Computed values

Task: estimate the r²SCAN result for Bi2Ge2O7 (Fd-3m).
Answer: bulk modulus B 199 GPa

Q: What does GW (G0W0 from r2SCAN) give for B<sub>3</sub>As<sub>2</sub>P (Cmc2<sub>1</sub>, #36) (start: r²SCAN)?
A: The calculated E<sub>gap</sub> is 1.92 eV.

Task: estimate the r2SCAN+rVV10 result for AgCdBeAlS4 (Pc).
Answer: calculated density 4.01 g/cm^3, E<sub>compound</sub> − E<sub>competing</sub> phases 13 meV per atom and E<sub>coh</sub> per atom 4.00 eV per atom

Task: estimate the r²SCAN result for Al<sub>2</sub>Ga<sub>2</sub>Cu<sub>3</sub> (P4/mmm, #123).
Answer: bulk modulus B 113 GPa

Task: estimate the r²SCAN result for the Fe<sub>3</sub>Mn<sub>3</sub>Nb<sub>2</sub>Zr<sub>2</sub>Si<sub>2</sub> (0001) surface (P-6m2, #187).
Answer: surface energy 2.09 J/m²

Q: What does r²SCAN give for IrW<sub>2</sub>N (P-6m2, #187)?
A: The atomic volume is 12.6 A^3/atom.

Q: What does r2SCAN+D4 give for Al<sub>6</sub>Li<sub>2</sub>FrSb<sub>3</sub>Te<sub>6</sub> (P-4m2, #115)?
A: The formation enthalpy is -0.64 eV per atom.

Q: What does GGA-PBEsol give for Nb<sub>4</sub>HfC<sub>5</sub> (I4/mmm, #139)?
A: The bulk modulus B is 306 GPa.

Task: estimate the r²SCAN result for the GaZn<sub>4</sub>Li<sub>7</sub>N<sub>6</sub> (001) surface (C222, #21).
Answer: surface energy 1.28 J/m²

Q: What does HSE06 give for double perovskite WCa<sub>3</sub>O<sub>6</sub>?
A: The calculated E<sub>gap</sub> is 4.70 eV.
In the lab, it shows a band gap of 3.6 eV (powder, diffuse reflectance).

Task: estimate the r²SCAN result for NbO2 (P21/c).
Answer: calculated density 5.90 g/cm^3, E<sub>compound</sub> − E<sub>competing</sub> phases -22 meV per atom and E<sub>coh</sub> per atom 6.83 eV per atom
Experimentally, NbO2 (I41/a) has a density of 5.9 g/cm³ (X-ray). Experimentally, NbO2 (tetragonal, I41/a) has a cohesive energy of 6.9272 eV per atom (0 K).

Task: estimate the r²SCAN result for the (113) surface of Co5Ni2Pt5 (P4/mmm).
Answer: ΔE_O* (r2SCAN) -0.34 eV

Q: What does r²SCAN give for NbRhSn (F-43m)?
A: The calculated density is 8.91 g/cm^3, the E<sub>compound</sub> − E<sub>competing</sub> phases is -171 meV per atom and the E<sub>coh</sub> per atom is 5.62 eV per atom.
Measurements on NbRhSn (F-43m) find a density of 9.06 g/cm³ (AgAsMg type, powder, X-ray density).

Task: estimate the r²SCAN result for VCuNa<sub>2</sub>O<sub>4</sub> (Pmn2<sub>1</sub>, #31).
Answer: calculated density 3.52 g/cm^3, E<sub>compound</sub> − E<sub>competing</sub> phases 53 meV per atom and E<sub>coh</sub> per atom 4.76 eV per atom

Q: What does GGA-PBEsol give for InPdAc (P-62m, #189)?
A: The bulk modulus B is 76 GPa.

Q: What does HSE06 give for SiO<sub>2</sub> (C2/c, #15)?
A: The calculated minimum direct band gap is 7.77 eV.
In the lab, SiO2 (P42/mnm) shows an optical gap of 8.75 eV (single crystal, 290 K, optical absorption threshold).

Task: estimate the r²SCAN result for La3B3N (R3m).
Answer: maximum on-site magnetic moment 0.12 μ_B, μ<sub>0M</sub> 0.09 T and spin polarization ratio at the Fermi energy (absolute value) 35 %

Q: What does r²SCAN give for Hf<sub>8</sub>ZnCd<sub>3</sub>Ca<sub>4</sub>O<sub>24</sub> (P-1, #2)?
A: The calculated density is 7.46 g/cm^3, the E<sub>compound</sub> − E<sub>competing</sub> phases is 38 meV per atom and the E<sub>coh</sub> per atom is 6.50 eV per atom.

Q: What does r²SCAN give for Co<sub>10</sub>As<sub>3</sub> (P6<sub>3</sub>/mmc, #194)?
A: The calculated E<sub>gap</sub> is 0.00 eV.

Task: estimate the HSE06 result for TiSi<sub>15</sub>Se<sub>16</sub>S<sub>16</sub> (P1, #1).
Answer: calculated electronic band gap E<sub>g</sub> with SOC included 2.74 eV

Q: What does GGA-PBEsol give for AcCuSb2 (I4/mmm)?
A: The calculated density is 8.61 g/cm^3 and the DOS at the Fermi level is 0.31 per eV per atom.

Q: What does r²SCAN give for PrEr3S6 (P21/m)?
A: The formation enthalpy is -2.42 eV per atom.

Task: estimate the r²SCAN result for the MgLi<sub>6</sub>Te<sub>4</sub> (103) surface (P-4m2, #115) (remark: may be polar).
Answer: surface energy 0.40 J/m²

Task: estimate the r²SCAN result for the Zn<sub>4</sub>PS<sub>2</sub>Cl (110) surface (I-42m, #121).
Answer: surface energy 0.51 J/m²

Q: What does r²SCAN give for GaZn<sub>8</sub>Ge<sub>7</sub>N<sub>16</sub> (P1, #1)?
A: The calculated density is 6.04 g/cm^3, the E<sub>compound</sub> − E<sub>competing</sub> phases is 40 meV per atom, the E<sub>coh</sub> per atom is 4.00 eV per atom and the DOS at the Fermi level is 0.24 per eV per atom.

Task: estimate the r²SCAN result for TiZr<sub>2</sub>HfSi<sub>6</sub>Se<sub>2</sub> (Amm2, #38).
Answer: bulk modulus B 97 GPa

Task: estimate the r2SCAN+rVV10 result for In<sub>2</sub>NiLi (Fm-3m, #225).
Answer: magnetic moment 0.00 μB/atom

Q: What does HSE06 give for Cd2Zn2PSe2Br (Pc)?
A: The calculated minimum direct band gap is 2.15 eV and the calculated electronic band gap E<sub>g</sub> with SOC included is 2.08 eV.

Task: estimate the r2SCAN+U result for Bi<sub>3</sub>LuO<sub>6</sub> (Cm, #8) (no spin).
Answer: calculated E<sub>gap</sub> 2.13 eV

Q: What does r2SCAN+rVV10 give for half-Heusler MgLiSb?
A: The G is 30 GPa and the modulus of elasticity in tension is 72 GPa.

Q: What does r²SCAN give for Co<sub>8</sub>CuLi<sub>7</sub>C<sub>32</sub>O<sub>32</sub> (P-43m, #215)?
A: The calculated E<sub>gap</sub> is 3.96 eV.

Task: estimate the r²SCAN result for Ta<sub>8</sub>C<sub>6</sub>N<sub>3</sub> (P-31m, #162).
Answer: calculated E<sub>gap</sub> 0.00 eV